Calculated properties

With DFT-PBE, we obtain for PtAl3 (#65) a density of electronic states g(E) within roughly 0.2 eV on either side of the Fermi level of 0.338 states/eV per atom.

With DFT-PBEsol, we obtain for Ag (elemental silver) (#166) (P = 4 GPa) a volume per atom of 16 Å^3/atom. Experiment gives Ag (Fm-3m) at ambient pressure a volume of 16.87 Å³/atom (diffraction).

Calculations on calcite lutetium orthoborate (#167) ((0001) biaxial strain, ε = -2%) with CHGNet 0.3.0 (machine-learned potential) yield an E_strain of 6.599 meV atom⁻¹ and a mean in-plane stress σ∥ (positive = tensile) of -4.483 GPa.

Calculations on Mn3Ga (#223) with DFT-r2SCAN (remark: not the ground state; doubtful) yield a net magnetic moment μ of 1.0 μB/atom. In experiments on Mn3Ga (D0_22, I4/mmm), the saturation moment per atom is 0.1 μB.

Calculations on Na4Ag4SeSTe2 (#107) ((001) biaxial strain, ε = +3.6%) with HSE06@PBE yield a calculated direct band gap of 0.954 eV.

With RPBE, we obtain for TiAl (P4/nmm) a density of electronic states g(E) within roughly 0.2 eV on either side of the Fermi level of 0.984 states/eV per atom.

With GW (G0W0@PBE), we obtain for B2PN (P-4m2) (-0.8% biaxial strain in the (001) plane) a calculated direct band gap of 1.251 eV.

With DFT-PBE, we obtain for LiBe2SnGe (#129) a calculated electronic band gap of 0.0 eV.

Calculations on Na3NbO8 (I-42m) with WC yield an electron effective mass m* of 2.41 m_0.

With PET-OMAD-S (machine-learned potential), we obtain for Ti2HfMoC4 (#12) a ΔHf of -0.7 eV atom⁻¹.

Calculations on TaNbCN (R3m) with WC yield a density of electronic states g(E) within roughly 0.2 eV on either side of the Fermi level of 0.294 states/eV per atom and a mean magnitude of the group velocity on the Fermi surface of 7.780 10⁵ m/s.

Calculations on Sc2Al (#194) with PET-MAD-S 1.6 (machine-learned potential) yield a volume per atom of 21 Å^3/atom.

Calculations on KRbAu2 (#225) ((001)-plane biaxial strain: -2.4%, cell clamped out of plane) with DFT-PBE yield an E_strain of 4.212 meV atom⁻¹ and a mean in-plane stress σ∥ (positive = tensile) of -0.784 GPa.

With PBE+D3(BJ), we obtain for β-diindium triselenide (remark: doubtful) a density of electronic states g(E) within roughly 0.2 eV on either side of the Fermi level of 0.104 states/eV per atom.

Calculations on Si3As4 (I-43d) with DFT-PBEsol yield a calculated electronic band gap of 0.0 eV.

With DFT-PBEsol, we obtain for BaSrHfZrO6 (#84) a ΔHf of -3.4 eV atom⁻¹.